DFT results

According to DFT (r2SCAN), Ti6In2O in P4/mmm, No. 123 has a formation energy of -0.77 eV per atom.
According to revM11, V4Co4SiGe3 in P-43m, No. 215 has a theoretical minimum direct band gap of 6.336 eV.
According to hybrid DFT (HSE06), heazlewoodite (Ni3S2) has a near-Fermi-level density of states (DOS, window half-width ≈ 0.2 eV) of 0.317 states/eV per atom.
According to QSGW, NaHClF in Pmn2_1, No. 31 has a theoretical band gap of 9.42 eV.
According to GFN1-xTB (tight binding), GeBi2Te4 in R-3m, No. 166 (uniaxially strained by +0.75% along [1-100]) (remark: without LO-TO splitting) has a maximum zone-center phonon frequency (no LO-TO splitting) of 180 cm⁻¹. Experimentally, unstrained GeBi2Te4 (R-3m) has a highest zone-centre phonon of 159.8 cm⁻¹ (single crystal, 4 K, Raman scattering).
At the DFT (r2SCAN) level, MgMo2O4 in Fd-3m, No. 227 (at a pressure of 9 GPa) shows an a-axis lattice constant of 8.414 Å, a crystal density of 6.249 g/cm^3, a mean nearest-neighbor separation of 1.911 Å, a shortest bond length from Mo to its first coordination sphere of 2.094 Å, a longest Mo bond length in the first coordination shell of 2.094 Å and a volume change of -3.786 %.
According to HLE16, Mg6HfO8 in Fm-3m, No. 225 has an electron effective mass of 0.44 m0.
At the PET-MAD-S 1.6+D3(BJ) (machine-learned potential) level, RbMg4Sb3 in P4/mmm, No. 123 (at a pressure of 8 GPa) shows a lowest zone-centre optic mode frequency (negative when imaginary) of 78.25 cm⁻¹.
According to DFT (r2SCAN), Mo3Ru in Immm, No. 71 has a crystal density of 10.63 g/cm^3, a mean nearest-neighbor separation of 2.643 Å, an a-axis lattice constant of 3.123 Å, a lattice parameter b of 4.436 Å, a lattice parameter c of 8.769 Å and an average of the 8 shortest interatomic distances from the Mo site of 2.692 Å.
According to DFT-PBEsol, NbVF6 in I4/mmm (+1.5% biaxial strain in the (001) plane) has a strain component in the direction normal to (001) of -0.228 %.
At the optB88-vdW level, ZrTi2Se6 in R-3, No. 148 ((0001) in-plane biaxial strain of +4.5%) shows a mean atomic volume of 25.2 Å^3/atom.
According to hybrid DFT (HSE06), Li2ZnSiSe4 in I-4, No. 82 has a theoretical band gap of 3.75 eV.
According to rev-vdW-DF2, SnInBiSe in P3m1, No. 156 has a modulus of rigidity (Hill average) of 14.46 GPa, a Young's modulus E in the Hill approximation of 37.19 GPa, an elastic stiffness coefficient c11 of 58.72 GPa, an elastic stiffness coefficient c12 of 18.48 GPa, an elastic stiffness coefficient c13 of 20.02 GPa and an elastic stiffness coefficient c33 of 34.16 GPa.
At the hybrid DFT (HSE06) level, HfPdCuIn in F-43m, No. 216 ((110) in-plane biaxial strain of +3%) shows a lowest zone-centre optic mode frequency (negative when imaginary) of 84.80 cm⁻¹.
According to DFT (LDA), B2 CoHf in Pm-3m (on the lattice of CoIn) (remark: without LO-TO splitting) has a maximum zone-center phonon frequency (no LO-TO splitting) of 188 cm⁻¹.
According to HSE12s, Y2FeZnC in P4/mmm, No. 123 (uniaxially strained by +1.2% along [110]) has a theoretical band gap of 0.00 eV.
At the vdW-DF3-opt1 level, YZnGa3 in I4mm, No. 107 shows a formation energy of -0.43 eV per atom.
At the DFT (r2SCAN) level, CdHgZn2Se4 in P3m1 shows a mean atomic volume of 25.9 Å^3/atom.
At the hybrid DFT (HSE06) level, AgBC4N4 in P-43m, No. 215 shows a theoretical band gap of 5.98 eV.
At the GFN1-xTB (tight binding) level, Sn2Ge7Si3 in P3m1, No. 156 (strained +1.5% in shear between [1-100] and [11-20]) (remark: without LO-TO splitting) shows a maximum zone-center phonon frequency (no LO-TO splitting) of 421 cm⁻¹.
At the vdW-DF3-opt2 level, defect chalcopyrite CdIn2Te4 (at a pressure of 4 GPa) shows a mean atomic volume of 31.6 Å^3/atom. In experiments on CdIn2Te4 (I-4) at ambient pressure, the volume is 34.10 Å³/atom (diffraction).
At the vdW-DF3-opt1 level, ordered GaTe0.5S0.5 in P6_3mc, No. 186 (remark: without LO-TO splitting) shows a maximum zone-center phonon frequency (no LO-TO splitting) of 303 cm⁻¹.
According to rVV10, Sn2TaSe4Te2 in C2/m, No. 12 ((001) in-plane biaxial strain of -0.5%) (remark: without LO-TO splitting) has a maximum zone-center phonon frequency (no LO-TO splitting) of 193 cm⁻¹.
At the hybrid DFT (HSE06) level, Ta2WZn in P4/mmm, No. 123 shows a theoretical band gap of 0.00 eV.